Calculations on InAlNSb [P3m1, no. 156] (ε_[0001] = -2%, uniaxial) with r2SCAN+SOC yield a V/N of 21.4 A^3/atom. With PBE, we obtain for TiSi3O8 [P2/m, no. 10] an E_form of -2.68 eV/atom. Calculations on B3 AlSb with PBE+D3(BJ) (remark: without LO-TO splitting) yield a top zone-centre optical mode of 319 cm^-1. When it is measured, the highest zone-centre phonon is 319 cm⁻¹ (infrared reststrahlen reflectivity). Calculations on AlBN2 [P-6m2, no. 187] with r2SCAN+rVV10 yield a calculated min. direct gap of 2.958 eV. Calculations on a sheet of Ga2SeS with HSE06 (remark: doubtful) yield an E_vac − E_VBM of 6.70 eV. With SevenNet-l3i5 (machine-learned potential), we obtain for ordered MnP0.5As0.5 [P-6m2, no. 187] a bulk modulus of 104 GPa. With revTPSS, we obtain for ordered Mg0.25Cd0.5Zn0.25O [Pm, no. 6] ((100) in-plane biaxial strain of +1.6%) a calculated bandgap energy of 0.57 eV. Calculations on Ca3AsP [Pm-3m, no. 221] with r2SCAN+rVV10 yield a V/N of 31.3 A^3/atom. With HSE06@PBE, we obtain for Tl6SeO6 [R-3] a calculated min. direct gap of 2.358 eV. With PBE, we obtain for WFeCo2P2 [Pmc21] a lattice constant a of 3.597 Å, a unit cell dimension b of 6.663 Å, a length of lattice vector c of 5.830 Å, a ρ_calc of 9.969 g/cc, a mean NN distance of 2.235 Å and a shortest Co–neighbor distance in the first coordination shell of 2.144 Å. Calculations on FeGa4 [Im-3m, no. 229] with LDA (remark: doubtful) yield an E_form of -0.14 eV/atom. With GW (G0W0@PBEsol), we obtain for ordered In0.5Ga0.5AlSe3 [R3, no. 146] (+2% axial strain along [11-20] at fixed cross-section) (remark: doubtful: the step to a band edge, which was taken from another method's bands, may not hold here) a calculated min. direct gap of 0.804 eV. With PBEsol, we obtain for Mo2NbW2C5 [R-3m] (at 10 GPa) a density of states within about 0.2 eV of the Fermi energy of 0.508 states/eV per atom. Calculations on corundum-type V2O3 [R-3c, no. 167] with HSE06 yield a maximum local spin moment of 1.468 Bohr magnetons. When V2O3 (R-3c) is measured, the ordered moment is 1.2 μB (for V). Calculations on NaBaTiBiO6 [F-43m, no. 216] with HSE03 yield a calculated min. direct gap of 2.009 eV. Calculations on wurtzite Si0.5Ge0.5 [P6_3mc, no. 186] with PET-MAD-S 1.6 (machine-learned potential) yield a relative energy vs. the C2/m polymorph of 24.12 meV/atom. With PBE, we obtain for CsBiO3 [Pm-3m, no. 221] (remark: doubtful) a density of states within about 0.2 eV of the Fermi energy of 0.577 states/eV per atom. With PET-MAD-S 1.6 (machine-learned potential), we obtain for HfTi3O8 [Immm] (+1.2% biaxial strain in the (001) plane) a strain energy per atom of 5.786 meV/atom and an avg. in-plane stress (+ = tension) of 6.960 GPa. Calculations on a sheet of Zr2Se3S (-3% biaxial strain in its plane) with PBEsol yield a mean NN distance of 2.587 Å, a height difference Δz between the highest and lowest atoms of 3.304 Å, a shortest Zr–neighbor distance in the first coordination shell of 2.519 Å and a d_max from Zr to its first coordination shell of 2.671 Å. With MS2, we obtain for fcc Li a density of states within about 0.2 eV of the Fermi energy of 0.477 states/eV per atom and a ⟨vF⟩ of 8.197 10⁵ m/s. Calculations on TaRhCo2 [P4/mmm, no. 123] with r2SCAN+rVV10 yield a density of states within about 0.2 eV of the Fermi energy of 0.631 states/eV per atom and a ⟨vF⟩ of 3.617 10⁵ m/s. Calculations on theta-Ni2Si [P63/mmc] with PBE yield an E_form of -0.50 eV/atom. In experiments on Ni2Si (Pnma), the formation enthalpy is -144 kJ/mol (298 K). With MACE-MPA-0 (machine-learned potential), we obtain for PdFe [R-3m] a polycrystalline shear modulus in the Voigt-Reuss-Hill approximation of 64.11 GPa, a VRH Young's modulus of 170.1 GPa, a c11 of 271.0 GPa, a c12 of 120.7 GPa, a c13 of 91.55 GPa and a c33 of 323.3 GPa. Calculations on AgCuSe [Cmcm, no. 63] (+1.8% [001]/[100] shear strain) with r2SCAN yield a strain energy per atom of 0.204 meV/atom and a shear stress of 0.183 GPa.